[r²SCAN] orthorhombic Ga1 Pd8 Sb2 (Immm, no. 71): V/N = 16 A^3/atom
[r²SCAN] SrZnO2 (Pna21): V/N = 16 A^3/atom [experimental value: SrZnO2 (Pnma): volume 13.90 Å³/atom (diffraction)]